Computed values

* SnSi2Ge3 in I-4m2, tetragonal, +0.75% equibiaxial strain in (001): DFT (PBEsol) mean atomic volume 23.6 Å^3/atom
* GaBAsSb in R3m, rhombohedral, at 1 gigapascals: RPBE mean atomic volume 21.0 Å^3/atom
* FeCo2Pd in C2/m, monoclinic: PET-OMat-S (machine-learned potential) mean atomic volume 12.6 Å^3/atom
* WC-type molybdenum mononitride in P-6m2, hexagonal: DFT-LDA mean atomic volume 9.7 Å^3/atom [observed: MoN (P63mc): volume 10.01 Å³/atom (diffraction)]